Computed values

rutile titanium dioxide in #136, (001) plane strained biaxially by -0.75% by SevenNet-l3i5 (machine-learned potential) -> volume per atom 10.6 A^3/atom; vs measured: unstrained TiO2 (P42/mnm): volume = 10.41 Å³/atom (diffraction)
lithium nitride in #191, [0001] axis strained uniaxially by -1% by r2SCAN meta-GGA -> E_strain 0.623 meV/atom, longitudinal stress in uniaxial tension (+) or compression (−) -1.571 GPa